DFT results

Co2NiSi6 (space group I4/mmm), +2.4% (001) biaxial strain | PET-OMat-S (machine-learned potential) (remark: without LO-TO splitting) | top zone-centre optical mode: 396 1/cm
CoPd4Ga (space group Pnma) | PBE | magnetic moment per atom: 0.00 μB per atom
Ba4Cu2O3S3 (space group Cm) | MACE-MPA-0 (machine-learned potential) (remark: without LO-TO splitting) | top zone-centre optical mode: 467 1/cm
ZnGaPS (space group R3m) | GW (G₀W₀@PBE) | computed band gap Eg: 2.80 eV
ordered AlAs0.25Sb0.75 (space group I-42m), +2.4% (001) biaxial strain | SCAN | computed minimum direct energy gap: 1.032 eV
wurtzite GaN (space group P63mc), +2.4% biaxial strain in the (10-10) plane | PBEsol+D3(BJ) | lowest zone-center optical phonon frequency (negative if imaginary): 130.6 1/cm
Zn3SSeTe (space group P3m1) | MACE-MPA-0 (machine-learned potential) | C44: 19.08 GPa | Poisson's ratio from the Hill-averaged bulk and shear moduli: 0.308 | polycrystalline longitudinal sound velocity: 4.060 km/s | vt (polycrystal): 2.137 km/s | Debye characteristic temperature from elastic data: 245.2 K
ordered In0.5Ga0.5Te (space group P-6m2) | rVV10 | computed band gap Eg: 0.00 eV
ZrO2 (zirconium dioxide) (space group P4_2/nmc), -1.5% [110] uniaxial strain | PBE | E_strain: 3.284 meV atom⁻¹ | σ_uniaxial (tensile > 0): -5.968 GPa
ordered Mg0.5Zn0.5O (space group P4/mmm), +1.5% (001) biaxial strain | LDA+U | atomic volume: 9.4 Å3/atom
cubic tantalum monocarbide, -2% [111] uniaxial strain | PBE | atomic volume: 11.1 Å3/atom; vs lab value: unstrained TaC (Fm-3m): volume = 11.04 Å³/atom (diffraction)
Pt2PdRuGe2Si2 (space group Pm) | PBEsol | E_f: -0.60 eV per atom
Sb2O3 (antimony(III) oxide) (space group P-3m1) | PBEsol | computed band gap Eg: 0.31 eV; vs lab value: Sb2O3 (phase not stated): band gap = 4.2 eV
quartz-type gallium orthophosphate, -1% (0001) biaxial strain | CHGNet 0.3.0 (machine-learned potential) | atomic volume: 13.7 Å3/atom; vs lab value: unstrained GaPO4 (P3121): volume = 12.74 Å³/atom (293 K, diffraction)
In2Ga3P3As2 (space group Cm), -1.5% biaxial strain in the (100) plane | PBE | longest center-to-vertex distance in the As coordination polyhedron: 2.661 Å | out-of-plane strain normal to (100): 0.938 %
HfSn3S7Se, isolated sheet, at the lattice parameters of TiSn3S7Se | HSE03 | computed band gap Eg: 1.25 eV
ordered In0.5Ga0.5Se (space group P3m1), -1.5% [11-20] uniaxial strain | r2SCAN+rVV10 | computed band gap Eg: 0.83 eV
SnSiO4 (space group F-43m) | r2SCAN | atomic volume: 22.2 Å3/atom
Ga2AlSb3 (space group P3m1) | PBEsol (remark: doubtful: the gap is so narrow that the bands may be inverted) | CBM effective mass: 0.02 m₀
TiNb3Ru8Al4 (space group R-3m), +1.2% (0001) biaxial strain | PBEsol | out-of-plane strain normal to (0001): -0.961 %
MoS2, sheet, +1.5% uniaxial strain along a shortest lattice vector | PET-OMat-S (machine-learned potential) | lowest zone-center optical phonon frequency (negative if imaginary): 271.2 1/cm
CdSnSi2O7 (space group C2), +1.5% biaxial strain in the (001) plane | PBE | CBM effective mass: 0.35 m₀
CdC6 (space group P6/mmm), at 4.5 GPa | GFN1-xTB (tight binding) | atomic volume: 13.9 Å3/atom
CoPtAl2 (space group P4/mmm), +2% biaxial strain in the (001) plane, other dimensions held | optB86b-vdW | magnetic moment per atom: 0.18 μB per atom
ordered W0.5Mo0.5O3 (space group Amm2) | RPBE | computed minimum direct energy gap: 1.562 eV
ordered ScI1.5Br1.5 (space group R3) | PBE+D3(BJ) (remark: without LO-TO splitting) | top zone-centre optical mode: 270 1/cm
Pt3PdGeSi3 (space group Pm), -3% biaxial strain in the (010) plane | PBE | atomic volume: 15.3 Å3/atom
AlB4N4P (space group Cm) | rev-vdW-DF2 | atomic volume: 11.3 Å3/atom
Ti3AlC2 (space group P63/mmc), -3% biaxial strain in the (0001) plane | LDA (remark: doubtful: the average over energy may be far from the value at the Fermi level itself, and can even change the other way) | N(E) within ~0.4 eV of EF: 0.361 states/eV per atom
MnPtCo2Ni4 (space group Pmm2) | r2SCAN (remark: doubtful: it includes the strain energy of another functional's geometry) | E_f: -0.08 eV per atom
AlWN2 (space group P-3m1) | PET-OMat-S (machine-learned potential) (remark: without LO-TO splitting) | top zone-centre optical mode: 701 1/cm
SnMgO2, isolated sheet, biaxially strained in plane by +2% | PBEsol | directional harmonic mean hole mass ⟨1/mh*⟩⁻¹: 1.666 m₀